Task: estimate the r2SCAN+U result for AgMnF3 (Fddd) (remark: the magnetic order is undecided).
Answer: magnetic moment 1.00 μB/atom

Task: estimate the r2SCAN+U result for FeF3 (I4/mcm).
Answer: cell volume per atom 13.9 Å^3/atom
As measured, FeF3 (R-3c) has a volume of 12.98 Å³/atom (diffraction).

Q: What does r2SCAN+rVV10 give for Li2ReCl6 (C2/m)?
A: The largest atom-resolved magnetic moment is 1.60 μ_B, the spontaneous magnetization is 0.00 T and the FM stabilisation energy against the most favourable competing order is -14 meV per magnetic atom.

Q: What does DFT-r2SCAN give for NaSbO2 (C2/c)?
A: The cell volume per atom is 15.5 Å^3/atom.

Q: What does DFT-r2SCAN give for MnRhIr2Si2 (Pm)?
A: The bulk modulus is 196 GPa.

Q: What does DFT-HSE06 give for NaN3 (Pnnm)?
A: The E_f is 0.00 eV/atom.
In experiments on NaN3 (R-3m), the formation enthalpy is 21.3 kJ/mol (298 K).

Q: What does DFT-r2SCAN give for normal spinel Mg2TiO4 (Fd-3m)?
A: The ε_elec from r2SCAN is 3.56.

Task: estimate the DFT-r2SCAN result for Pb2MgTeO6 (R-3).
Answer: crystallographic density D_x 8.61 g cm⁻³, energy relative to competing phases 2 meV per atom and atomization energy per atom 4.28 eV/atom

Task: estimate the r2SCAN+rVV10 result for Zr2Br3Cl3 (Pmmn).
Answer: magnetic moment 0.00 μB/atom

Q: What does r2SCAN+U give for Ca5Fe3O12 (P-1)?
A: The magnetic moment is 0.50 μB/atom.

Q: What does r2SCAN+rVV10 give for TiI2F2 (R3)?
A: The E_f is -2.27 eV/atom.

Task: estimate the r2SCAN+rVV10 result for CsNaHfTe3 (C2/c).
Answer: magnetic moment 0.00 μB/atom

Task: estimate the r2SCAN+rVV10 result for KCrO2 (R-3m).
Answer: crystallographic density D_x 4.33 g cm⁻³, energy relative to competing phases -70 meV per atom and atomization energy per atom 4.80 eV/atom

Task: estimate the r2SCAN+rVV10 result for Cs3FeO3 (P63/m).
Answer: E_f -1.49 eV/atom

Q: What does r2SCAN+rVV10 give for Na2CaC (Fm-3m)?
A: The E_f is 0.99 eV/atom.

Q: What does DFT-PBEsol give for CaCdZn (P-6m2)?
A: The E_f is -0.28 eV/atom.